Simulation summary

When Pd₂B (Pnnm) (+2.25% biaxial strain in the (001) plane) is calculated with DFT (PBEsol), the average volume per atom is 12.7 Å³/atom. In experiments on unstrained Pd2B (Pnnm), the volume is 12.47 Å³/atom (diffraction). When Au₅Si (C2/m) is calculated with DFT (PBEsol), the average volume per atom is 16.8 Å³/atom.